Calculated properties

formula & symmetry & system & experimental value & functional & remark & result \\
\hline
HfFePd$_{6}$ & #123 & - & - & vdW-DF-cx & - & magnetic moment per atom 0.54 Bohr magnetons per atom \\
BaCuPTe4 & I-4 & - & - & DFT-HSE06 & - & average volume per atom 37.2 Å³/atom \\
ScCrO$_{4}$ & #141 & started as Fddd & - & MS-B86bl & - & DOS within ~0.4 eV of E$_{F}$ 0.325 states/eV per atom; electron spin polarization in an energy window around E$_{F}$ 99.90 %; max. atomic spin moment m$_{s}$ 0.999 μB; total energy with respect to the I41/amd structure 0.000 meV/atom \\
Sc$_{3}$TiO & #221 & - & - & DFT-PBEsol & not the ground state & elastic constant C$_{44}$ 68.76 GPa; ν (Hill average) 0.285; longitudinal wave velocity of the polycrystalline aggregate 6.388 km s⁻¹; speed of sound (shear waves, polycrystal) 3.502 km s⁻¹; elastic Debye temperature θ$_{D}$ 451.6 K \\
Ta4Pt5Pd & P4/mmm & +3% uniaxial strain along [100] & - & DFT-PBEsol & doubtful & E(ε) − E(0) 12.67 meV/atom \\
MgTe (magnesium telluride) & #160 & - & MgTe (P63mc): volume 33.00 Å³/atom (diffraction) & DFT-HSE06 & - & average volume per atom 33.8 Å³/atom \\
Sn$_{2}$CdS$_{3}$ & #139 & I4/mmm order & - & OFR2 & - & calculated bandgap 0.00 eV \\
SrFe2O6 & P-31m & - & - & DFT-r2SCAN & not the ground state & average volume per atom 12.4 Å³/atom \\
MoPt3Se8 & C2/m & - & - & DFT-HSE06 & doubtful: the average over energy may be far from the value at the Fermi level itself, and can even change the other way & DOS within ~0.4 eV of E$_{F}$ 0.217 states/eV per atom \\
MgHg$_{2}$S$_{3}$ & #9 & -2.4% uniaxial strain along [010] & - & DFT-PBEsol & - & E(ε) − E(0) 2.141 meV/atom; uniaxial normal stress (compression negative) -1.143 GPa \\
Rb$_{2}$SCl$_{4}$Br$_{2}$ & #139 & - & - & DFT-r2SCAN & - & elastic Debye temperature θ$_{D}$ 176.2 K \\
Zr$_{6}$C$_{3}$N$_{2}$ & #12 & - & - & MACE-MPA-0 (machine-learned potential) & without LO-TO splitting & highest Γ-point phonon frequency 546 cm⁻¹ \\
Fe$_{4}$IrGa$_{5}$ & #123 & - & - & DFT-PBEsol & - & density 10.53 g/cm3; ⟨d$_{NN}$⟩ 2.488 angstrom; cell length a 2.898 angstrom; lattice constant c 14.35 angstrom; mean first-shell distance at the Ga site 2.650 angstrom \\
TaNb3B4 & Pm-3m & +0.8% uniaxial strain along [110] & - & r2SCAN+D3(BJ) & - & DOS within ~0.2 eV of E$_{F}$ 0.208 states/eV per atom; E(ε) − E(0) 0.879 meV/atom; uniaxial normal stress (compression negative) 2.901 GPa \\
TiFeCoIn & #216 & - & - & DFT-r2SCAN & without LO-TO splitting & highest Γ-point phonon frequency 258 cm⁻¹ \\
InGa$_{2}$Al$_{2}$P$_{5}$ & #21 & - & - & M06-HF & - & calculated bandgap 5.95 eV \\